With HSE06, we obtain for rocksalt CsH (space group Fm-3m) a formation energy of -0.2 eV/atom. When CsH (Fm-3m) is measured, the formation enthalpy is -54.19 kJ/mol, or -0.2808 eV/atom (powder, 298.15 K, National Bureau of Standards evaluation of thermochemical measurements).
Calculations on Rh2ZnGe (space group Fm-3m) with r²SCAN yield a formation energy of -0.5 eV/atom.
With r2SCAN+rVV10, we obtain for Ba3Zr2Te2S5 (space group I4/mmm) a formation energy of -2.1 eV/atom.
With r²SCAN, we obtain for ordered AcHgIn0.5Ga2.5 (space group P-4m2) a formation energy of -0.5 eV/atom.